Within PBE, Al₂NP (P3m1, No. 156) is found to have a volume of 15 Å3/atom. Measurements on SrSnO3 (Pnma) find a volume of 13.13 Å³/atom (diffraction). cubic perovskite strontium stannate was studied in rigid-ion Morse (force field), where its volume equals 13 Å3/atom. Within PW91, LiLa3Ag4 (Im-3m) is found to have a volume of 25 Å3/atom. In experiments on SnSe (Fm-3m), the volume is 27.27 Å³/atom (diffraction). rock-salt SnSe (Fm-3m) was studied in LDA, where its volume equals 25 Å3/atom. Within rev-vdW-DF2, rucklidgeite (PbBi₂Te₄) (R3̄m, No. 166) is found to have a volume of 35 Å3/atom. In the lab, ZrTe (P-6m2) shows a volume of 23.68 Å³/atom (diffraction). WC-type zirconium monotelluride was studied in LDA, where its volume equals 23 Å3/atom. Experiment gives InBi (P4/nmm) a volume of 29.88 Å³/atom (diffraction). Within PBE, indium bismuthide (InBi) (P4/nmm, No. 129) is found to have a volume of 32 Å3/atom. ordered In₀.₅Ga₀.₅Te (I222, No. 23) was studied in r2SCAN, where its volume equals 31 Å3/atom. Within PBEsol, MgSb₂ (P2₁/m, No. 11) is found to have a volume of 26 Å3/atom. Within SevenNet-l3i5 (machine-learned potential), ordered Sn₀.₃₇₅Ge₀.₆₂₅ (P4̄3m, No. 215) is found to have a volume of 28 Å3/atom. Within PBEsol, RhCoNiAl₃ (Immm, No. 71) is found to have a volume of 12 Å3/atom. Within PBE, CrB-type yttrium monosilicide (Cmcm, No. 63) is found to have a volume of 22 Å3/atom.